DFT-HSE06 gives AlPSSe3 (P1) a calculated minimum direct band gap of 2.758 eV.
rVV10 predicts that C6H10Cl4N4Pt (P-1) (at 1.5 GPa) has a calculated minimum direct band gap of 2.210 eV.
DFT-HSE06 predicts that wurtzite ZnTe (P63mc) (+1.5% biaxial strain in the (11-20) plane) has a calculated minimum direct band gap of 1.966 eV, a hole eff. mass (directional harmonic avg.) of 0.290 m0, a strain energy E_s of 3.097 meV atom⁻¹ and an average in-plane normal stress (+ tensile, − compressive) of 1.349 GPa. In the lab, ZnTe (P63mc) shows a band gap of 2.3 eV (nanostructure, micro-photoluminescence of single nanowires at room temperature). In the lab, unstrained ZnTe (phase not stated) shows a hole mass of 0.6 m_e (weighted average).
HSEsol predicts that InGa2AlAs4 (P-42m) has a calculated minimum direct band gap of 1.367 eV.
DFT-HSE06 predicts that SrSbS4 (P-1) (under biaxial strain of +3% in the (001) plane, other dimensions fixed) has a calculated minimum direct band gap of 1.934 eV.
DFT-HSE06 predicts that Bi2CuAgO4 (P-6m2) (on the lattice of Y2CuAgO4) has a calculated minimum direct band gap of 2.640 eV.
MGGAC predicts that Bi12HfO20 (I23) has a calculated minimum direct band gap of 3.356 eV.
DFT-PBEsol predicts that Lu3CuO6 (P-1) (uniaxial [010] strain of -1.5%) has a calculated minimum direct band gap of 0.765 eV.
DFT-HSE06 gives RbYbSe2 (P6_3/mmc) (remark: 4f levels left out) a calculated minimum direct band gap of 3.620 eV.
PBE0 gives HgPbTe2 (P6_3mc) a calculated minimum direct band gap of 1.793 eV.
DFT-HSE06 gives ZrSeS (P-4m2) (uniaxial [100] strain of +1%) a calculated minimum direct band gap of 0.743 eV.
LC-ωPBE gives MgBe2S3 (Cc) a calculated minimum direct band gap of 9.202 eV and an optical transition energy (median) of 13.26 eV.
HSEsol gives matlockite-type BaFI (P4/nmm) a calculated minimum direct band gap of 4.790 eV.
DSH predicts that CaIn2SnO6 (R-3) has a calculated minimum direct band gap of 5.197 eV.
M06-2X gives SrPbGe2O6 (Fm-3m) a calculated minimum direct band gap of 6.287 eV.
DFT-HSE06 predicts that Zn4Cd6SeSTe8 (P1) has a calculated minimum direct band gap of 1.643 eV.